First-principles data

Task: estimate the r2SCAN+D3(BJ) result for Na6SbBi in P-6m2, hexagonal.
Answer: calculated direct band gap 0.603 eV

Q: What does DFT-LDA give for GeSi3O8 in C2 (-1.6% uniaxial strain along [100])?
A: The calculated direct band gap is 4.487 eV.

Task: estimate the DFT (PBEsol) result for Mg3Zn5S7Se in P3m1, trigonal (-2% biaxial strain parallel to (11-20)).
Answer: calculated direct band gap 1.683 eV

In experiments on Ta2O5 (Amm2), the band gap is 4.0 eV (powder, diffuse reflectance).
Q: What does DFT (PBE) give for Ta2O5 in Pbam?
A: The calculated direct band gap is 3.042 eV.

Q: What does HSE06@PBE give for Ga3AlP3As in Cm (-3% uniaxial strain along [010])?
A: The calculated direct band gap is 2.205 eV.

Q: What does GW (G0W0@PBEsol) give for Mg2SnGeO6 in R3?
A: The calculated direct band gap is 4.992 eV.

Q: What does r2SCAN meta-GGA give for Mg7ZnO8 in P2/m, monoclinic (-1.5% biaxial strain parallel to (010))?
A: The calculated direct band gap is 4.529 eV.

Task: estimate the rev-vdW-DF2 result for SnGeO2 in P4/nmm (+1.5% biaxial strain in the (001) plane).
Answer: calculated direct band gap 1.898 eV

In experiments on MgO (magnesia, Fm-3m), the band gap is 7.8 eV.
Task: estimate the HSE06@PBE result for MgO in P6_3mc, hexagonal.
Answer: calculated direct band gap 5.060 eV

Q: What does DFT (PBE) give for Sc3In2N5 in R-3m, rhombohedral?
A: The calculated direct band gap is 1.241 eV.

Task: estimate the DFT-LDA result for GaAl3Sb4 in P-4m2 (at 8 GPa).
Answer: calculated direct band gap 0.876 eV

As measured, GaTe0.5Se0.5 (alloy, monoclinic, C2/m) has a band gap of 1.8 eV (nanostructure, photoluminescence).
Task: estimate the HSE06@PBE result for Ga2TeSe in Cm, monoclinic.
Answer: calculated direct band gap 1.097 eV